Calculated properties

formula	symmetry	system	method	remark	result	lab value
InAlO$_3$	#160	-	vdW-DF2	-	V/N 12 Å^3/atom	-
Hg$_2$SSe	#38	-	rev-vdW-DF2	-	formation energy 0.0 eV/atom	-
anti-CdCl2-type Cs2O	R-3m	+1% biaxial strain in the (0001) plane	AM05	-	E(ε) − E(0) 0.653 meV per atom; half-trace of the in-plane stress tensor (compression negative) 0.291 GPa	-
SbInNi$_2$O$_6$	#146	(0001) biaxial strain, ε$_∥$ = +3%, ε$_⊥$ = 0	HSE03	-	computed lowest direct bandgap 2.288 eV; largest atomic spin magnetic moment 1.704 μB	SbInNi2O6 (R3): ordered moment = 1.89 μB (for Ni, at 1.7 K, by neutron diffraction, on a powder)
D022 TaAl$_3$	-	-	PBEsol+SOC	-	V/N 16 Å^3/atom	volume = 15.75 Å³/atom (293 K, diffraction)
WMoO6	P21	+2.4% biaxial strain in the (001) plane	DFT-PBEsol	-	a-axis lattice constant 3.997 Å; unit-cell edge length b 7.621 Å; c lattice constant 7.372 Å; density ρ 5.558 g/cm3; average nearest-neighbour interatomic distance 1.783 Å; minimum distance from O to its nearest neighbors 1.723 Å	-
2H-WSe$_2$	-	(0001) biaxial strain, ε = -3%	PBE+D3(BJ)	-	V/N 19 Å^3/atom	unstrained WSe2 (P63/mmc): volume = 20.26 Å³/atom (diffraction)
GaAlAsSb	#12	-	PET-OMAD-S (machine-learned potential)	-	V/N 20 Å^3/atom	-
Na$_2$ScMnF$_7$	#46	-	PBE+U	-	formation energy -3.5 eV/atom	-
NaO$_4$I	#216	-	PBE+D3	-	V/N 22 Å^3/atom	NaO4I (I41/a): volume = 14.18 Å³/atom (diffraction)
Al$_2$Se$_2$ClBr	#25	(001) biaxial strain, ε$_∥$ = +2.4%, ε$_⊥$ = 0	PBE0	-	computed lowest direct bandgap 3.065 eV	-
HfVSiGe	Cm	-	DFT (LDA)	-	DOS near E$_F$ (about ±0.4 eV) 0.742 states/eV per atom	-
B1 NaH	-	-	GW (G0W0@PBE)	-	computed lowest direct bandgap 6.981 eV	-
BaSrGe$_6$	#225	-	PET-MAD-S 1.6 (machine-learned potential)	-	V/N 23 Å^3/atom	-
CdF$_2$	-	atomically thin sheet, ε$_{biax}$ = +2% in plane	DFT (LDA)	-	computed E$_g$ 3.7 eV	-
CuH	P63mc	+2% biaxial strain in the (10-10) plane, other dimensions held	DFT-r2SCAN	-	computed lowest direct bandgap 1.729 eV	-
CdPbSSe	#160	(10-10) biaxial strain, ε$_∥$ = +2%, ε$_⊥$ = 0	PET-OMAD-S (machine-learned potential)	-	E(ε) − E(0) 7.615 meV per atom; half-trace of the in-plane stress tensor (compression negative) 2.459 GPa	-
Sr3HfZr2O9	P4/mmm	-	LAK	-	computed E$_g$ 4.1 eV	-
AlGa$_5$P$_6$	#8	-	PET-MAD-S 1.6 (machine-learned potential)	-	formation energy -0.6 eV/atom	-
Ruddlesden-Popper Sr2TiO4	I4/mmm	-	DFT-PBE	-	computed E$_g$ 1.9 eV	band gap = 3.25 eV (powder, photoelectrochemical photocurrent spectrum)
L12 AuCu3	Pm-3m	+1.6% biaxial strain in the (001) plane	BLYP	-	computed E$_g$ 0.0 eV	unstrained AuCu3 (Pm-3m): band gap = 0 eV (a metal, no gap)
Na$_6$PBi	#166	(0001) biaxial strain, ε = +1.2%	SevenNet-0 (machine-learned potential)	-	E(ε) − E(0) 1.080 meV per atom; half-trace of the in-plane stress tensor (compression negative) 0.559 GPa	-
Fe$_2$CoPd	#123	-	SCAN	-	net spin moment 2.0 μB/atom	-
InGaO3	Cm	-3.6% uniaxial strain along [010]	PET-OMat-S (machine-learned potential)	-	E(ε) − E(0) 9.702 meV per atom; σ$_{uniaxial}$ (tensile > 0) -6.851 GPa	-
InNi$_3$	#65	at the lattice parameters of PdNi$_3$	DFT-PBEsol	-	average nearest-neighbour interatomic distance 2.532 Å; average In-site bond length (12 nearest neighbors) 2.539 Å	-
W$_2$S$_3$Se	-	atomically thin sheet, ε$_{biax}$ = +2% in plane	DFT-PBE	-	hole effective mass (harmonic mean over directions) 1.877 mₑ; E(ε) − E(0) 11.64 meV per atom; average in-plane stress (tensile positive) 3.085 N/m	-
Y$_3$Sc$_2$InN$_6$	#8	(001) biaxial strain, ε = +2%	SevenNet-l3i5 (machine-learned potential)	-	V/N 14 Å^3/atom	-
LaAlTe$_3$	#119	-	PBE+D3(BJ)	without LO-TO splitting	maximum zone-center phonon frequency (no LO-TO splitting) 308 cm⁻¹	-
PdNiGeSi	#99	(100) biaxial strain, ε = -1.6%	RPBE	-	computed E$_g$ 0.0 eV	-
Sn3GeSi2N8	Pm	-0.75% uniaxial strain along [010]	DFT-PBE	-	maximum first-shell N–neighbour separation r$_{max}$ 2.086 Å; mean ε$_{trans}$ 0.131 %	-
cubic perovskite KNiF3	Pm-3m	-0.75% biaxial strain in the (001) plane	DFT-r2SCAN	not the ground state	net spin moment 0.4 μB/atom	-
ZrGeO$_4$	#115	-	DFT-PBEsol	doubtful	hole effective mass (harmonic mean over directions) 1.500 mₑ	-